{"formula": "InSbTe3", "sg": "Cm", "case": "at 1 GPa", "xc": "vdW-DF-cx", "N(E) within ~0.2 eV of EF [states/eV per atom]": 0.292}
{"formula": "CuGaO2", "sg": "R3m", "xc": "PBE+D3(BJ)", "N(E) within ~0.2 eV of EF [states/eV per atom]": 0.380, "average Fermi velocity [10⁵ m/s]": 1.703}
{"formula": "ZrHfNbN3", "sg": "Imm2, #44", "xc": "PBEsol", "N(E) within ~0.2 eV of EF [states/eV per atom]": 0.323}
{"formula": "RuNi2Cd", "sg": "Fm-3m", "xc": "RPBE", "N(E) within ~0.2 eV of EF [states/eV per atom]": 1.419, "average Fermi velocity [10⁵ m/s]": 1.831, "spin polarization around the Fermi energy [%]": -61.62, "max. atomic spin moment ms [μB]": 1.423}
{"formula": "α-iron", "case": "b.c.c. input cell", "xc": "LDA", "N(E) within ~0.2 eV of EF [states/eV per atom]": 0.975, "average Fermi velocity [10⁵ m/s]": 3.970, "spin polarization around the Fermi energy [%]": 44.96, "max. atomic spin moment ms [μB]": 2.196, "measured": "ordered moment 2.2 μB (bcc, for Fe, 0 K, neutron diffraction)"}
{"formula": "PVO3", "sg": "P4mm, #99", "case": "under an applied pressure of 5 GPa", "xc": "LDA+U", "N(E) within ~0.2 eV of EF [states/eV per atom]": 0.348, "spin polarization around the Fermi energy [%]": 51.68, "max. atomic spin moment ms [μB]": 1.218}
{"formula": "gamma′-trinickel aluminide", "sg": "Pm-3m, #221", "xc": "PBE", "N(E) within ~0.2 eV of EF [states/eV per atom]": 0.952, "average Fermi velocity [10⁵ m/s]": 2.307, "spin polarization around the Fermi energy [%]": -40.68, "max. atomic spin moment ms [μB]": 0.231, "measured": "ordered moment 0.075 μB (cubic Cu3Au type (L1_2), for Ni, magnetisation)"}
{"formula": "NiSi2 (nickel disilicide)", "sg": "Fm-3m, #225", "xc": "AM05", "N(E) within ~0.2 eV of EF [states/eV per atom]": 0.289, "average Fermi velocity [10⁵ m/s]": 6.702}
{"formula": "Sc3CoC4", "sg": "Immm, #71", "case": "+4.5% (001) biaxial strain", "xc": "PBEsol", "N(E) within ~0.2 eV of EF [states/eV per atom]": 0.492, "strain energy [meV/atom]": 51.49, "average in-plane stress (σxx + σyy)/2 (tensile > 0) [GPa]": 15.58}
{"formula": "ZrVN2", "sg": "P-3m1, #164", "case": "-3% (0001) biaxial strain", "xc": "PBE", "N(E) within ~0.2 eV of EF [states/eV per atom]": 0.605, "average Fermi velocity [10⁵ m/s]": 3.564}
{"formula": "AgO", "sg": "P42/mmc", "xc": "r²SCAN", "N(E) within ~0.2 eV of EF [states/eV per atom]": 0.436, "average Fermi velocity [10⁵ m/s]": 3.583, "isotropic shear modulus μ (Hill approximation) [GPa]": 8.28, "polycrystalline Young's modulus (Hill) [GPa]": 24.29, "elastic stiffness coefficient c11 [GPa]": 141.1, "elastic stiffness coefficient c12 [GPa]": 84.32}
{"formula": "MgIr2Ge", "sg": "Fm-3m, #225", "xc": "WC", "N(E) within ~0.2 eV of EF [states/eV per atom]": 0.317, "average Fermi velocity [10⁵ m/s]": 3.129}